[r²SCAN+rVV10] C2H7NO3S (space group P21/c): cell volume per atom = 8.1 Å³ per atom; vs lab value: volume = 8.54 Å³/atom (120 K, diffraction)
[r²SCAN+U] PbNi3(P2O7)2 (space group P21/c, #14): cell volume per atom = 11.4 Å³ per atom
[r2SCAN] Fr2RbLuF6 (space group Fm-3m, #225): cell volume per atom = 22.3 Å³ per atom
[r2SCAN] MgNi3Sn3 (space group R-3): cell volume per atom = 17.9 Å³ per atom
[r²SCAN+rVV10] In4Cl3F (space group Pmn21, #31): cell volume per atom = 26.6 Å³ per atom
[r2SCAN] Ba6PdAu (space group R-3, #148): cell volume per atom = 52.6 Å³ per atom
[r2SCAN] MoFeIr6 (space group P4/mmm, #123): cell volume per atom = 14.2 Å³ per atom
[r²SCAN+U] CuCd2(AsO4)2 (space group P-1, #2): cell volume per atom = 13.6 Å³ per atom
[r²SCAN+rVV10] Y2Bi (space group Pnma, #62): cell volume per atom = 29.6 Å³ per atom
[r²SCAN+rVV10] La2AlSe (space group Cmcm, #63): cell volume per atom = 29.2 Å³ per atom
[r2SCAN] Mg2NiPdAs2 (space group Ibam): cell volume per atom = 16.6 Å³ per atom
[r2SCAN] Sr3Os2O10 (space group C2/m, #12): cell volume per atom = 13.8 Å³ per atom